Calculated properties

Calculations on TiRhCuSn (F4̄3m, #216) with PET-MAD-S 1.6 (machine-learned potential) yield an atomic volume of 15.4 Å³/atom.
With DFT-HSE06, we obtain for Ti₂GaC (R3m, #160) an atomic volume of 13.5 Å³/atom.
Calculations on Co₃CuInSn (P3m1, #156) with SevenNet-l3i5 (machine-learned potential) yield an atomic volume of 14.0 Å³/atom.
Calculations on TaNi₆Cd (P4/mmm, #123) (under biaxial strain of -3% in the (001) plane) with LAK yield an atomic volume of 12.7 Å³/atom.
Calculations on CaNiF₅ (Immm, #71) with DFT-PBEsol (remark: doubtful: it relaxed to a cell whose proportions differ from the given one's by over 8%) yield an atomic volume of 13.6 Å³/atom.
Calculations on Pd₃In (Pm3̄m, #221) (-0.8% uniaxial strain parallel to [111]) with vdW-DF3-opt1 yield an atomic volume of 15.8 Å³/atom.
With DFT-HSE06, we obtain for Ti₂Cu₃Ni (Cmmm, #65) an atomic volume of 13.2 Å³/atom.
With DFT-PBEsol, we obtain for AuAgIn₂ (P3m1, #156) (remark: doubtful: the cell's symmetry or starting geometry may have kept it from a lower structure) an atomic volume of 20.7 Å³/atom.
With PET-OMat-S (machine-learned potential), we obtain for TaCuTe₂ (P2₁/m, #11) an atomic volume of 22.5 Å³/atom.
Calculations on WZ InAs (+1% uniaxial strain parallel to [0001]) with optB88-vdW yield an atomic volume of 29.7 Å³/atom. In the lab, unstrained InAs (F-43m) shows a volume of 27.79 Å³/atom (diffraction).
Calculations on Rb₂MoWCl₁₂ (R3̄m, #166) (under biaxial strain of +1.5% in the (0001) plane) with PET-OMat-S (machine-learned potential) yield an atomic volume of 31.6 Å³/atom.
With DFT-r2SCAN, we obtain for InGa₆P₃Sb₄ (R3m, #160) an atomic volume of 25.9 Å³/atom.
Calculations on NaHg₂GaS₄ (I4̄2m, #121) (under biaxial strain of +0.75% in the (001) plane) with DFT-HSE06 yield an atomic volume of 24.7 Å³/atom.
Calculations on CoPSe (P2₁/c, #14) (under biaxial strain of +1.2% in the (100) plane) with DFT-r2SCAN yield an atomic volume of 15.1 Å³/atom.
Calculations on Hf₂PtSi₂ (C2/m, #12) with DFT-r2SCAN yield an atomic volume of 16.6 Å³/atom.
Calculations on Kr (Fm-3m) (at 4 GPa) with DFT (LDA) yield an atomic volume of 29.4 Å³/atom.
With DFT-r2SCAN, we obtain for NbMoW₅ (Cm, #8) an atomic volume of 16.2 Å³/atom.
With DFT-HSE06, we obtain for BaSrRhH₅ (Imm2, #44) (-1.2% uniaxial strain parallel to [100]) an atomic volume of 14.9 Å³/atom.
With DFT-PBEsol, we obtain for Y₂CrPt₃Si₄ (P4̄m2, #115) an atomic volume of 16.7 Å³/atom.
Calculations on Mn₄Co₃Ni (I4/mmm, #139) with DFT-r2SCAN yield an atomic volume of 11.7 Å³/atom.
Calculations on ordered Si₀.₅Sn₀.₅ (P3̄m1, #164) (+2% uniaxial strain parallel to [112̄0]) with DFT-HSE06 yield an atomic volume of 27.3 Å³/atom.
With DFT-PBEsol, we obtain for ZrCu₂Sn (P6₃/mmc, #194) (under biaxial strain of -2.4% in the (0001) plane) an atomic volume of 16.1 Å³/atom.
With DFT-r2SCAN, we obtain for Ta₃CrAl₂C₂ (P3m1, #156) (under biaxial strain of +1% in the (0001) plane) an atomic volume of 13.7 Å³/atom.
Calculations on CoNi₃Ge₂Si₂ (Amm2, #38) with DFT-r2SCAN yield an atomic volume of 12.0 Å³/atom.
With PET-OMAD-S (machine-learned potential), we obtain for HfNbCSn (P3̄m1, #164) an atomic volume of 16.2 Å³/atom.
With DFT-r2SCAN, we obtain for Sr5Ag (P4/mmm) an atomic volume of 46.5 Å³/atom.
Calculations on Bi₂CN₂O₂ (P6₃/mmc, #194) with DFT (LDA) yield an atomic volume of 15.4 Å³/atom.
With PET-OMAD-S (machine-learned potential), we obtain for AgIn (R3̄m, #166) an atomic volume of 19.9 Å³/atom.
Calculations on ordered Cd₀.₅Zn₀.₅Te (P4̄m2, #115) (+1% uniaxial strain parallel to [110]) with DFT-HSE06 yield an atomic volume of 32.1 Å³/atom.
Calculations on CoRu₂Cu (P4/mmm, #123) with r²SCAN-L yield an atomic volume of 12.6 Å³/atom.
With PET-OMAD-S (machine-learned potential), we obtain for CuAsSe₄ (I4₁md, #109) an atomic volume of 21.8 Å³/atom.
Calculations on Hf₄N (Cmce, #64) (at p = 7.5 GPa) with MACE-MPA-0 (machine-learned potential) yield an atomic volume of 17.7 Å³/atom.